First-principles data

1. SrCd4 [I4/mmm]: r²SCAN formation energy -0.28 eV per atom
2. SiTeSe [I212121]: HSE computed band gap 1.97 eV
3. cubic CaTl3 [No. 221]: PBEsol, quasi-harmonic to first order mean linear thermal expansion at 300 K by PBEsol 29.5 10⁻⁶/K, mean Grüneisen parameter at 300 K by PBEsol 2.20
4. tetragonal barium trisulfide [No. 113]: HSE computed band gap 2.47 eV [measured: BaS3 (P-421m): band gap = 2.6 eV (film, 295 K, optical transmission)]